Computed values

GaAlBAs<sub>3</sub> in P3m1, biaxial ε<sub>∥</sub> = +3%, (11-20) plane
functional: WC
calculated energy band gap: 0.00 eV

CaBGeH in P3m1
functional: HSE06 hybrid DFT
calculated energy band gap: 1.21 eV

Rb3NbO8 in I-42m
functional: DFT-LDA
calculated energy band gap: 2.79 eV

2H-zinc(II) sulfide, +3% (0001) biaxial strain, out-of-plane dimension fixed
functional: HSE06 hybrid DFT
calculated energy band gap: 3.28 eV
observed: unstrained ZnS (2H, P63mc): band gap = 3.91 eV (2 K, gap at Gamma)

CsBr<sub>2</sub>F in P4/mmm, +3% (001) biaxial strain, out-of-plane dimension fixed
functional: DFT (PBEsol)
calculated energy band gap: 1.76 eV

L12 Pt<sub>3</sub>In, -1.5% (001) biaxial strain, out-of-plane dimension fixed
functional: DFT (PBE)
calculated energy band gap: 0.00 eV
observed: unstrained Pt3In (Cu3Au type, Pm-3m): band gap = 0 eV (a metal, no gap)

Cu<sub>3</sub>AgI<sub>4</sub> in P-43m
functional: vdW-DF
calculated energy band gap: 1.20 eV

fluorite-type strontium dichloride in Fm-3m, -4.5% [111] uniaxial strain, lateral dimensions fixed
functional: GW (G0W0@PBE)
calculated energy band gap: 7.80 eV
observed: unstrained SrCl2 (Fm-3m): band gap = 7.5 eV (Cl K and L2)

AlBN2 in P3m1
functional: GW (G0W0@PBE)
calculated energy band gap: 5.57 eV

chalcopyrite copper aluminium diselenide
functional: DFT (PBEsol)
calculated energy band gap: 0.95 eV
observed: band gap = 2.6 eV

SnGeO<sub>4</sub> in I-4m2
functional: PW91
calculated energy band gap: 1.31 eV

galena (lead sulphide) in Fm-3m, pressurized to 2 GPa
functional: GW (G0W0@PBE)
calculated energy band gap: 0.48 eV
observed: PbS (Fm-3m) at ambient pressure: band gap = 0.4 eV (bulk)

NaN3 in R-3m, +1.6% biaxial strain in the (0001) plane, other dimensions held
functional: HSE06@PBE
calculated energy band gap: 5.32 eV

cubic BAs in F-43m
functional: revPBE
calculated energy band gap: 1.26 eV
observed: band gap = 1.8 eV (approximate value)

KMgP in P4/nmm
functional: HSE06 hybrid DFT
calculated energy band gap: 2.62 eV

HfTaNb2N4 in P-6m2
functional: DFT (PBE)
calculated energy band gap: 0.00 eV

OsAl<sub>2</sub> in I4/mmm, biaxial ε<sub>∥</sub> = +1%, (110) plane
functional: HSE06@PBE
calculated energy band gap: 0.90 eV

diamond-cubic germanium
functional: PW91
calculated energy band gap: 0.00 eV

K<sub>4</sub>ZnP<sub>2</sub> in R-3m
functional: PBE0@PBE
calculated energy band gap: 2.35 eV

zinc blende ZnO, uniaxial strain ε = +2% along [001]
functional: DFT (PBEsol)
calculated energy band gap: 0.59 eV
observed: unstrained ZnO (zinc blende, F-43m): band gap = 3.27 eV

O3-NaRhO<sub>2</sub> in R-3m
functional: DFT (PBE)
calculated energy band gap: 1.10 eV
observed: band gap = 1.8 eV (298 K, UV-vis diffuse reflectance)

TiTaC<sub>2</sub> in R-3m
functional: LAK
calculated energy band gap: 0.00 eV

rock salt strontium monotelluride in Fm-3m
functional: HSE06@PBE
calculated energy band gap: 2.40 eV
observed: smallest direct gap = 3.6 eV (optical spectroscopy)

BeTe in F-43m, +2.25% biaxial strain in the (001) plane
functional: mBJ
calculated energy band gap: 2.40 eV
observed: unstrained BeTe (zinc blende, F-43m): band gap = 2.8 eV (300 K, indirect, optical reflection)